| Formula | Space group | Case | expt. | Functional | Result |
|---|---|---|---|---|---|
| Pd3In | Pm-3m | -0.8% uniaxial strain along [110] | - | DFT-HSE06 | density of states N(E) averaged over approximately E_F ± 0.2 eV 0.475 states/eV per atom; mean Fermi speed 5.373 10⁵ m/s; E_strain 0.291 meV/atom; axial stress under uniaxial loading (tensile positive) -0.745 GPa |
| BaVNiP2 | I-4m2 | +1.6% biaxial strain in the (110) plane | - | vdW-DF-cx | density of states N(E) averaged over approximately E_F ± 0.2 eV 0.470 states/eV per atom; spin polarization around the Fermi energy 49.59 %; maximum atom-resolved spin moment 0.852 μB |
| tetragonal WAg2Cu | No. 123 | - | - | SG4 | density of states N(E) averaged over approximately E_F ± 0.2 eV 0.587 states/eV per atom |
| rhombohedral CaYIrRh3 | No. 160 | +1.2% shear deformation between [0001] and [1-100] | - | vdW-DF-cx | density of states N(E) averaged over approximately E_F ± 0.2 eV 0.837 states/eV per atom; E_strain 0.469 meV/atom; shear stress 0.718 GPa |
| C54 TiGe2 | Fddd | -1% biaxial strain in the (100) plane | - | DFT-HSE06 | density of states N(E) averaged over approximately E_F ± 0.2 eV 0.261 states/eV per atom; E_strain 3.127 meV/atom; average in-plane normal stress (+ tensile, − compressive) -3.416 GPa |
| orthorhombic Pt5Au | No. 65 | - | - | DFT-r2SCAN | density of states N(E) averaged over approximately E_F ± 0.2 eV 1.287 states/eV per atom |
| orthorhombic Co4Ni | No. 71 | - | - | DFT-r2SCAN | density of states N(E) averaged over approximately E_F ± 0.2 eV 0.864 states/eV per atom; spin polarization around the Fermi energy -68.11 %; maximum atom-resolved spin moment 1.967 μB |
| orthorhombic WInO4 | No. 65 | - | - | TPSS | density of states N(E) averaged over approximately E_F ± 0.2 eV 0.202 states/eV per atom |
| PtNi | R-3m | -1% biaxial strain in the (11-20) plane | unstrained Ni0.5Pt0.5 (alloy, Fm-3m): ordered moment = 0.28 μB (for Ni, magnetic diffuse neutron scattering) | r2SCAN+rVV10 | density of states N(E) averaged over approximately E_F ± 0.2 eV 0.637 states/eV per atom; mean Fermi speed 5.373 10⁵ m/s; spin polarization around the Fermi energy -45.81 %; maximum atom-resolved spin moment 0.963 μB; E_strain 3.566 meV/atom; average in-plane normal stress (+ tensile, − compressive) -4.286 GPa |
| trigonal Si5C | No. 156 | at a pressure of 2 GPa | - | DFT (LDA) | density of states N(E) averaged over approximately E_F ± 0.2 eV 0.147 states/eV per atom |
| orthorhombic Ag3SeF2 | No. 71 | - | - | DFT-HSE06 | density of states N(E) averaged over approximately E_F ± 0.2 eV 0.172 states/eV per atom |
| tetragonal SrMgAu5 | No. 119 | - | - | DFT-HSE06 | density of states N(E) averaged over approximately E_F ± 0.2 eV 0.351 states/eV per atom |
| Nb2Ni | Fmmm | - | - | mBEEF | density of states N(E) averaged over approximately E_F ± 0.2 eV 0.784 states/eV per atom; mean Fermi speed 4.758 10⁵ m/s |
| tetragonal ScRhAu2 | No. 123 | uniaxial [110] strain of +3%, laterally clamped | - | MS2 | density of states N(E) averaged over approximately E_F ± 0.2 eV 0.144 states/eV per atom; E_strain 9.023 meV/atom; axial stress under uniaxial loading (tensile positive) 6.079 GPa |
| tetragonal CaAg3Si | No. 107 | - | - | DFT-r2SCAN | density of states N(E) averaged over approximately E_F ± 0.2 eV 0.420 states/eV per atom; Drude ħω_p (rms average over x, y and z) 5.329 eV; bare in-plane plasma frequency ω_p,ab 5.093 eV; intraband plasma frequency ω_p (E ∥ c) 5.772 eV; product of resistivity and electron mean free path, averaged over directions 13.22 10⁻¹⁶ Ω m²; ρ_0λ within the basal plane 13.51 10⁻¹⁶ Ω m² |
| tetragonal ZrCu4ZnAl2 | No. 123 | - | - | DFT-PBEsol | density of states N(E) averaged over approximately E_F ± 0.2 eV 0.324 states/eV per atom; G_VRH 60.55 GPa; VRH Young's modulus 157.7 GPa; elastic tensor component C11 229.5 GPa; elastic tensor component C12 60.69 GPa; elastic tensor component C13 109.6 GPa |